Calculated properties

compound, symmetry, system, expt., method, volume per atom [A^3/atom]
In₅AlN₆, Cm, -, -, PBEsol, 15
ScGaSe₂Te, R3m, -, -, r2SCAN+D3(BJ), 24
Al5BN6, P3m1, -, -, LAK, 10
NaLiVO₂, Cm, -, -, PBE, 13
KSe₄Cl, F4̄3m, at 4.5 GPa, -, r2SCAN, 35
GaAl₄PAs₄, R3m, -2% biaxial strain in the (0001) plane, -, GFN1-xTB (tight binding), 21
WMoC, Pnc2, -, -, r2SCAN, 12
Ag5AuIn2, C222, +0.8% uniaxial strain along [010], -, PBEsol, 18
ordered InP₀.₄As₀.₆, C2, -, -, r2SCAN, 27
GeSn5N8, F-43m, -3% uniaxial strain along [001], -, PET-OMat-S (machine-learned potential), 13
alpha-LiAlO₂, -, +2.4% biaxial strain in the (0001) plane, unstrained LiAlO2 (P41212): volume = 10.52 Å³/atom (diffraction), PBE, 9
Sn₃P₂, Pn3̄m, -, -, r2SCAN, 28
GaAlO₃, R3̄, -0.8% biaxial strain in the (0001) plane, -, PBEsol+D3, 9
Au2O3, Fdd2, -, volume = 12.95 Å³/atom (diffraction), PBEsol, 13
ZB InP, -, -1% biaxial strain in the (001) plane, unstrained InP (F-43m): volume = 25.27 Å³/atom (diffraction), PET-OMAD-S+D3(BJ) (machine-learned potential), 24
KMgSb, P4/nmm, -, volume = 31.65 Å³/atom (diffraction), PET-MAD-S 1.6 (machine-learned potential), 32
ZrTi₆N₇, R3̄m, at 5 GPa, -, GFN1-xTB (tight binding), 9
GeBi₂Sb₂Te₇, P3m1, -, -, rVV10, 34
Ta2W3VC6, Cm, -, -, PET-OMat-S (machine-learned potential), 11
Ir₂Pd, I4/mmm, +0.8% biaxial strain in the (001) plane, -, SCAN, 14
ordered Cd₀.₅Zn₀.₅Se, P3m1, -, -, Stillinger-Weber (force field), 25
TaW3N4, Amm2, -1% biaxial strain in the (001) plane, -, r2SCAN, 10
WP, Fm3̄m, -, WP (Pnma): volume = 14.39 Å³/atom (diffraction), MACE-MPA-0 (machine-learned potential), 15
Zn₂VAsO₇, Cm, -, -, PET-OMat-S (machine-learned potential), 13
LaNi2BiSi, I4mm, -, -, r2SCAN, 19
ordered In₀.₅Al₁.₅O₃, Cm, -, -, PBEsol, 10
ordered Cd₀.₅Zn₀.₅S, P3m1, P3m1 order with 38% unlike pairs, -, r2SCAN, 22
ordered Ge₀.₅Si₀.₅O₂, F4̄3m, -, -, r2SCAN, 19
In2PSb, P-4m2, -, -, r2SCAN, 30
Cd₂LiGe, F4̄3m, at 3 GPa, -, PBEsol, 18
β-Si₃N₄, -, +2.25% uniaxial strain along [0001], unstrained Si3N4 (P63/m): volume = 10.42 Å³/atom (diffraction), PET-OMAD-S+D3(BJ) (machine-learned potential), 10
Sc₃InAlN₅, I4mm, -, -, PBEsol, 11